{"formula": "CsCl-type iron monoaluminide", "case": "+2.4% biaxial strain in the (001) plane", "xc": "LDA", "remark": "without LO-TO splitting", "top optical phonon [cm-1]": 356}
{"formula": "Sr2SeSO6", "sg": "Pm", "xc": "MACE-MPA-0 (machine-learned potential)", "remark": "without LO-TO splitting", "top optical phonon [cm-1]": 869}
{"formula": "Ga4InP3As2", "sg": "Cm", "xc": "PET-OMAD-S (machine-learned potential)", "remark": "without LO-TO splitting", "top optical phonon [cm-1]": 360}
{"formula": "Sb2Se2Te", "case": "sheet, +1.5% biaxial strain in its plane", "xc": "PBE", "remark": "without LO-TO splitting", "top optical phonon [cm-1]": 182}
{"formula": "β-quartz silicon dioxide", "case": "-1.5% biaxial strain in the (10-10) plane", "xc": "non-SCC DFTB (tight binding)", "remark": "without LO-TO splitting", "top optical phonon [cm-1]": 1236, "experiment": "unstrained SiO2 (P42/mnm): highest zone-centre phonon 966.2 cm⁻¹ (Raman)"}
{"formula": "3C-silicon carbide", "sg": "F-43m", "case": "+1.5% biaxial strain in the (001) plane, other dimensions held", "xc": "PBEsol+D3", "remark": "without LO-TO splitting", "top optical phonon [cm-1]": 787, "experiment": "unstrained SiC (3C (zinc blende), F-43m): highest zone-centre phonon 797.5 cm⁻¹ (292 K, FTIR reflectance)"}
{"formula": "ScCu2InO4", "sg": "C2/m", "case": "+1% uniaxial strain along [001]", "xc": "PBEsol", "remark": "without LO-TO splitting", "top optical phonon [cm-1]": 675}
{"formula": "cubic lanthanum aluminum oxide", "case": "+1% biaxial strain in the (111) plane", "xc": "PET-OMat-S (machine-learned potential)", "remark": "without LO-TO splitting", "top optical phonon [cm-1]": 630}
{"formula": "MgZn2S2Se", "sg": "P3m1", "xc": "SevenNet-l3i5 (machine-learned potential)", "remark": "without LO-TO splitting", "top optical phonon [cm-1]": 344}
{"formula": "CdCu3O4", "sg": "Pm-3m", "xc": "PET-OMat-S (machine-learned potential)", "remark": "without LO-TO splitting", "top optical phonon [cm-1]": 536}
{"formula": "Pb2HfSnO6", "sg": "I4mm", "xc": "SevenNet-0 (machine-learned potential)", "remark": "without LO-TO splitting", "top optical phonon [cm-1]": 759}
{"formula": "zinc(II) selenide (ZnSe)", "case": "+2% biaxial strain in the (111) plane", "xc": "PBE", "remark": "without LO-TO splitting", "top optical phonon [cm-1]": 192, "experiment": "unstrained ZnSe (zinc blende, F-43m): highest zone-centre phonon 205 cm⁻¹ (powder, 300 K, Raman scattering)"}